1. monoclinic ScGa2BN4 (Pm, No. 6): LAK theoretical smallest direct gap 2.812 eV
2. cubic barium zirconate: GGA-PBE theoretical smallest direct gap 3.382 eV; vs measured: smallest direct gap 4.89 eV (cubic perovskite, UV-visible transmittance)
3. 2H-aluminum nitride: HSEsol theoretical smallest direct gap 5.517 eV; vs measured: band gap 6.2 eV (wurtzite, 300 K, direct)
4. rutile titanium dioxide: GW (G0W0 from PBE) theoretical smallest direct gap 3.124 eV; vs measured: smallest direct gap 3.2 eV (rutile)
5. WMoS4 (P-3m1): r²SCAN theoretical smallest direct gap 1.575 eV; vs measured: WMoS4 (alloy, P63/mmc): smallest direct gap 1.92 eV (80 K, reflectance)
6. gamma-triphosphorus pentanitride: WC theoretical smallest direct gap 3.156 eV
7. monoclinic ZrPtS4 (P2/m, No. 10): HSE06@PBE theoretical smallest direct gap 1.683 eV
8. monoclinic Cd2Ti2P3Cl3 (C2/m, No. 12): HSE theoretical smallest direct gap 1.348 eV
9. GaY3N4 (P-43m): GGA-PBE theoretical smallest direct gap 0.449 eV
10. ZnGeN2 (P3m1), on the lattice of ZnSiN2: HSE theoretical smallest direct gap 1.014 eV; vs measured: unstrained ZnGeN2 (Pna21): band gap 3.2 eV
11. Mg2Pb (Fm-3m), at 4 GPa: HSE theoretical smallest direct gap 1.174 eV
12. GeSe, sheet, +1% biaxial strain in its plane: GGA-PBE theoretical smallest direct gap 0.998 eV
13. SrCaZr2O6 (P4/mmm), on the lattice of SrCaTi2O6: GGA-PBEsol theoretical smallest direct gap 3.440 eV
14. SnPbSeTe (R3m): vdW-DF-cx theoretical smallest direct gap 0.253 eV
15. monoclinic Na2Sb2TeSe3 (Pm, No. 6), (001) in-plane biaxial strain of -1%: mBJ theoretical smallest direct gap 1.496 eV
16. trigonal SiGe (P3m1, No. 156), strained +2.25% in shear between [1-100] and [0001]: GW (G0W0 from PBE) theoretical smallest direct gap 1.107 eV
17. 6H-silicon carbide (P63mc, No. 186), -1.5% uniaxial strain parallel to [0001]: HSE theoretical smallest direct gap 4.164 eV; vs measured: unstrained SiC (3C, F-43m): smallest direct gap 6.0 eV (298 K)
18. MgZnO2 (P3m1), +3% biaxial strain in the (0001) plane: PBE0@PBE theoretical smallest direct gap 4.244 eV; vs measured: MgZnO2 (alloy, P63mc): band gap 4.5 eV (film)
19. orthorhombic ZrTiN2I2 (Pmm2, No. 25), -0.8% uniaxial strain parallel to [100]: r²SCAN+rVV10 theoretical smallest direct gap 0.669 eV
20. orthorhombic MgTeO4 (Cmcm, No. 63): HSE06@PBE theoretical smallest direct gap 3.372 eV
21. rhombohedral InGaO3 (R3c, No. 161): PBE+D3 theoretical smallest direct gap 1.808 eV; vs measured: InGaO3 (β-Ga2O3 type, C2/m): band gap 3.3 eV (approximate)
22. trigonal CaGa2Si2O8 (P-3c1, No. 165): GGA-PBE theoretical smallest direct gap 3.836 eV
23. rhombohedral Sc3InAlN5 (R3m, No. 160): GGA-PBE theoretical smallest direct gap 1.658 eV
24. tetragonal Ge2SiN4 (I-42d, No. 122), +1.5% uniaxial strain parallel to [100]: revTPSS theoretical smallest direct gap 2.422 eV
25. rhombohedral CdZn4S4Se (R3m, No. 160): GGA-PBE theoretical smallest direct gap 1.444 eV
26. monoclinic Sn2Ge2SSe3 (Pm, No. 6), strained +5.4% in shear between [010] and [001]: mBJ theoretical smallest direct gap 1.194 eV
27. NaLiC2 (Imm2), +3% biaxial strain in the (010) plane: B3LYP theoretical smallest direct gap 5.288 eV
28. triclinic CdHg5S6 (P1, No. 1): HSE06@PBE theoretical smallest direct gap 2.130 eV
29. orthorhombic zirconium titanate (Cmmm, No. 65), (001) in-plane biaxial strain of +2%, no out-of-plane cell relaxation: GW (G0W0 from PBEsol) theoretical smallest direct gap 3.601 eV; vs measured: unstrained ZrTiO4 (alloy, Pbcn): band gap 3.65 eV (diffuse reflectance at room temperature)
30. hexagonal YH3O3 (P63/m): GGA-PBE theoretical smallest direct gap 3.781 eV
31. trigonal In2GaN3 (P3m1, No. 156): HSEsol theoretical smallest direct gap 0.901 eV
32. trigonal CdZn4S5 (P3m1, No. 156), (0001) in-plane biaxial strain of +2%, no out-of-plane cell relaxation: GGA-PBE theoretical smallest direct gap 1.662 eV; vs measured: CdZn4S5 (alloy, F-43m): band gap 3.25 eV (film, 190 nm, optical absorption)